anatase TiO2, (001)-plane biaxial strain: -1%; GGA-PBEsol (remark: without LO-TO splitting); highest phonon wavenumber at q = 0 (without LO–TO splitting): 645 cm^-1 [observed: unstrained TiO2 (anatase, I41/amd): highest zone-centre phonon 639 cm⁻¹ (powder, Raman)]
berlinite (AlPO4) (P3121); GGA-PBEsol (remark: without LO-TO splitting); highest phonon wavenumber at q = 0 (without LO–TO splitting): 1199 cm^-1
BaAl2ZrO6 (P4/mmm); MACE-MPA-0 (machine-learned potential); ΔE_f: -2.96 eV atom⁻¹
Fe4Co3Pd (Im-3m); GGA-PBEsol; ΔE_f: 0.08 eV atom⁻¹
Mg4VN4 (P-43m), (110)-plane biaxial strain: -1.2%; LAK; magnetization M: 0.11 Bohr magnetons per atom
TiSiO4 (P2/c), at 8 GPa; GGA-PBEsol (remark: doubtful); directional harmonic mean hole mass ⟨1/m_h*⟩⁻¹: 1.586 m0
FePd (Pm-3m), at 3 GPa; EAM (force field) (remark: not the ground state); cell volume per atom: 12.9 Å3/atom
Zn2HfSnO6 (R3), ε_[0001] = -1.5%, uniaxial; GGA-PBE; cell volume per atom: 11.7 Å3/atom
MgCo2O3 (P3m1); MACE-MPA-0 (machine-learned potential); C44: 47.88 GPa
SnC (P63mc); revPBE; calculated lowest direct band-gap energy E_dir: 1.138 eV
Al2NP (R3m); PBE+D3(BJ) (remark: without LO-TO splitting); highest phonon wavenumber at q = 0 (without LO–TO splitting): 646 cm^-1
Hg2Ga2SSe3, sheet; GGA-PBE (remark: doubtful); WF: 5.98 eV
SnMoTe4 (P3m1); r²SCAN; DOS within ~0.2 eV of E_F: 0.565 states/eV per atom
AgInAsCl (P3m1), +2% biaxial strain in the (0001) plane; r²SCAN; strain perpendicular to the (0001) plane: -1.706 %
Ba2SrTi3O9 (P4mm), (001)-plane biaxial strain: -0.8%; revPBE; electron effective mass: 0.65 m0
Ga3Al2Sb5 (R3m), at 6 GPa; GGA-PBE; electron effective mass: 0.05 m0
SrAl2SnO6 (Imm2); GGA-PBE; cell volume per atom: 10.8 Å3/atom
w-BN (P63mc), +0.8% biaxial strain in the (10-10) plane; revPBE; cell volume per atom: 6.1 Å3/atom [observed: unstrained BN (F-43m): volume 5.91 Å³/atom (diffraction)]
Ag2PdSn (Pm), (001)-plane biaxial strain: +2%; BLYP; DOS within ~0.2 eV of E_F: 0.404 states/eV per atom
Mg3HgF8 (Pmmm); GGA-PBEsol; calculated energy gap: 2.69 eV
ScPtSn2 (P4/mmm); GGA-PBEsol; cell volume per atom: 19.5 Å3/atom
Al4As3Sb (Cm), (010)-plane biaxial strain: +4.5%; SevenNet-0+D3(BJ) (machine-learned potential); cell volume per atom: 25.4 Å3/atom
HfWMo2N4 (C2/m), +1% biaxial strain in the (001) plane; SevenNet-l3i5 (machine-learned potential); energy relative to the unstrained structure: 2.461 meV atom⁻¹; average of the two in-plane principal stresses (tension taken as positive): 3.661 GPa
GeSi6C7 (R3m), at the lattice parameters of SnSi6C7; GGA-PBE; calculated energy gap: 1.75 eV